DFT results

formula & symmetry & case & method & remark & result & experiment \\
\hline
Ge2SeS & - & sheet & PET-OMAD-S (machine-learned potential) & - & ω_max(Γ) of the simulation cell 310.2 1/cm; mixing energy relative to isostructural GeSe and GeS sheets 4.288 meV per atom & - \\
orthorhombic Ti2HfCN2 (0 1 0) & Imm2, no. 44 & 4.3-Å-thick slab & r2SCAN & - & DOS within ~0.2 eV of EF 0.451 states/eV per atom & - \\
tetragonal RuRhAl2 (1 1 0) & P4/mmm, no. 123 & 10.6-Å-thick slab & PBE & - & mean nearest-neighbour (NN) spacing 2.562 Å; extent of the slab's atomic coordinates along the surface normal 8.512 Å; shortest interatomic distance 2.517 Å & - \\
W2S3Se & Cm & sheet, 3 layers & PBE & doubtful & average electron effective mass 0.47 m0 & - \\
tetragonal Zr2Ag (0 0 1) & I4/mmm, no. 139 & 6.1-Å-thick slab & EAM (force field) & - & surface energy γ 1.95 J/m² & - \\
orthorhombic disilicon dinitride oxide (0 1 0) & Cmc2_1, no. 36 & 11.1-Å-thick slab & PBE & - & surface energy γ 1.99 J/m² & - \\
triclinic silica & P1, no. 1 & point defect B_Si (site 2 of 4), 1 out of 8 & PBEsol & - & total magnetic moment per cell 1 μB; maximum local spin moment 0.195 μB & - \\
orthorhombic ordered MgZnSn0.5Si0.5O4 & Imm2, no. 44 & - & PBE & - & volume per atom 10.9 Å³/atom & - \\
rock-salt lead sulfide (1 1 0) & - & 4.2-Å-thick slab & HSE06 & - & computed band gap 2.49 eV & bulk PbS (cubic, Fm-3m): band gap = 0.41 eV (298 K) \\
monoclinic ordered TiSi0.5Ge1.5 (1 0 0) & C2, no. 5 & 4.3-Å-thick slab & PBE & - & vacuum work function 4.43 eV & - \\
monoclinic ordered Mg0.5Cd0.25Zn0.25O & Pm, no. 6 & - & MACE-MPA-0 (machine-learned potential) & - & bulk modulus B 101 GPa & - \\
orthorhombic ordered Ga0.8Al0.2P (1 0 0) & Imm2, no. 44 & 7.8-Å-thick slab & PBE & - & electron affinity 4.11 eV & - \\
rhombohedral ScZnInO4 & R3m, no. 160 & point defect Al_Zn, 1 out of 4 & PBEsol & doubtful & total magnetic moment per cell 0.189 μB; maximum local spin moment 0.035 μB & - \\
rhombohedral CSi3 & R-3, no. 148 & - & GFN1-xTB (tight binding) & - & volume per atom 14.6 Å³/atom & - \\
Hf3CN2 & I4/mmm & - & PET-OMAD-S (machine-learned potential) & - & volume per atom 11.7 Å³/atom & - \\
MgZn5S3Se3 & P3m1 & Cu substituting for Zn (site 1 of 5), 1 in 15 & PBEsol & - & substitution energy 1.53 eV & - \\
trigonal Hf2TiCN2 (10-10) & P-3m1, no. 164 & 8.3-Å-thick slab & MS2 & - & vacuum work function 3.75 eV & - \\
zinc silicate phase II & - & neutral point defect V_Si, calculated in a cell of 28 atoms & HSE06@PBE & - & computed HOMO-LUMO gap 1.986 eV; total magnetic moment per cell 4 μB; maximum local spin moment 0.479 μB & - \\
Heusler LiAg2Sn (1 1 0) & Fm-3m, no. 225 & 4.6-Å-thick slab & PBE & - & vacuum work function 3.86 eV & - \\
α-PbO2-type GeO2 & Pbcn & neutral O vacancy, 24-atom cell & PBEsol & - & average outward displacement of the defect's nearest neighbors -0.054 Å; largest displacement magnitude among host-lattice atoms 0.348 Å & - \\
MnP-type NiSi & Pnma & (110) surface, 4.2 Å film & PBEsol & - & vacuum work function 4.92 eV & NiSi (Pnma): work function = 4.84 eV (approximate value) \\
trigonal ordered Ge0.75Si0.25 & P3m1, no. 156 & point defect Sb_Ge (site 6 of 9), 1 out of 27 & LAK & doubtful: it includes the strain energy of another functional's geometry & substitution energy 1.08 eV & - \\
As2Te3 & C2/m & - & PBEsol+D3 & - & computed smallest direct gap 0.442 eV & band gap = 1.0 eV (298 K) \\
orthorhombic PtSn4 & Ccce, no. 68 & - & r2SCAN & - & volume per atom 23.9 Å³/atom & volume = 23.39 Å³/atom (diffraction) \\